Calculated properties

| Compound | Space group | System | Method | Remark | Result | experiment |
|---|---|---|---|---|---|---|
| TlGeI3 | R3m | - | GLLB-SC | - | hole mass (harmonic mean over directions) 0.217 m_e | - |
| trigonal K₃NaCr₂O₈ | - | - | DFT-r2SCAN | - | computed band gap 3.19 eV | - |
| orthorhombic Ga₄P₃Sb | Amm2, No. 38 | - | DFT-PBE | - | formation energy -0.30 eV per atom | - |
| anatase HfO2 | I41/amd | at 9 GPa | DFT (LDA) | - | electron effective mass 0.55 electron masses | - |
| rhombohedral Ba₃Cr₂O₈ | R3̄m, No. 166 | - | DFT (LDA) | doubtful | density of states within about 0.4 eV of the Fermi level 0.413 states/eV per atom; spin polarisation near the Fermi level 92.71 % | - |
| α-GeTe | - | - | DFT-PBEsol | - | lowest optical phonon at the zone centre (negative if imaginary) 80.87 cm⁻¹ | - |
| monoclinic As₂Sb₂SeTe₅ | Pm, No. 6 | +0.5% isotropic strain within the (001) plane | GW (G₀W₀@PBE) | doubtful: the k-points may have missed a band edge, or a crossing of bands | computed band gap 0.27 eV | - |
| alpha-cristobalite SiO2 | P43212 | - | PET-MAD-S 1.6 (machine-learned potential) | - | volume 14.4 Å³ per atom | volume = 14.27 Å³/atom (296 K, diffraction) |
| tetragonal KMnSb | P4/nmm, No. 129 | - | PBE+U | - | largest spin moment on one atom 4.494 μB | ordered moment = 4.1 μB (powder, for Mn, 11 K, neutron diffraction) |
| tetragonal LaSi₆ | P4/nbm, No. 125 | - | MACE-MPA-0 (machine-learned potential) | - | lowest optical phonon at the zone centre (negative if imaginary) 29.43 cm⁻¹ | - |
| SnGeSi2O8 | P3 | at 4 GPa | DFT-PBE | - | computed band gap 2.87 eV | - |
| tetragonal CaIn₂Se₄ | I4̄2m, No. 121 | - | MACE-MPA-0 (machine-learned potential) | - | bulk modulus 24 GPa | - |
| rhombohedral Mg₅Zn₃O₈ | R3m, No. 160 | -1% isotropic strain within the (0001) plane | rigid-ion Morse (force field) | - | volume 9.3 Å³ per atom | - |
| trigonal TiZr₂N₃ | P3̄m1, No. 164 | - | DFT-PBEsol | - | formation energy -1.93 eV per atom | - |
| monoclinic Co₅Ni | P2/m, No. 10 | - | WC | - | magnetic moment 1.46 μB per atom | - |
| orthorhombic SrCaAsI | Pmm2, No. 25 | - | DFT-r2SCAN | - | electron effective mass 0.31 electron masses | - |
| HgZnS2 | P3m1 | - | DFT (LDA) | - | elastic Debye temperature 231.7 K | - |
| MnCo2Pd5 | Pm | - | DFT-PBEsol | - | density 10.81 g/cm³; mean distance to the nearest neighbour 2.576 Å; lattice constant a 5.418 Å; lattice constant b 2.707 Å; lattice constant c 7.386 Å; β of the conventional cell 90.19 ° | - |
| trigonal GaAlN₂ | P3m1, No. 156 | -1% isotropic strain within the (0001) plane | HSE06@PBE | - | computed smallest direct gap 4.258 eV | - |
| Fe3Ga | Fm-3m | on the lattice of Fe3Si | PET-OMat-S (machine-learned potential) | without LO-TO splitting | highest zone-center phonon 306 cm⁻¹ | - |
| tetragonal LaAl₇N₈ | P4/mmm, No. 123 | using the InAl₇N₈ cell parameters | DFT-PBEsol | - | computed band gap 0.00 eV | - |
| rhombohedral MgAl₂SnO₆ | R32, No. 155 | under 4 GPa pressure | DFT-r2SCAN | - | volume 9.3 Å³ per atom | - |
| trigonal TiMoN₂ | P3̄m1, No. 164 | - | DFT-PBEsol | - | formation energy -1.20 eV per atom | - |
| Ga2Al2GeO8 | C2/m | - | HSE06@PBE | - | computed band gap 4.86 eV | - |